Volume, by material and method

KBiGeS4 (P21/c). Experiment gives 26.33 Å³/atom (93 K, diffraction). Calculations give 27.22 Å³/atom with r2SCAN and 25.84 Å³/atom with r²SCAN+rVV10.

TbNb6Sn6 (P6/mmm). Experiment gives 21.12 Å³/atom (293 K, diffraction). Calculations give 21.39 Å³/atom with r2SCAN.

C4H12N6O3 (P-1). In the lab it is 9.00 Å³/atom (184 K, diffraction). Calculations give 8.49 Å³/atom with r²SCAN+rVV10.

NASICON-type KSn2(PO4)3. Measurements give 13.13 Å³/atom (296 K, diffraction). Calculations give 13.27 Å³/atom with r2SCAN.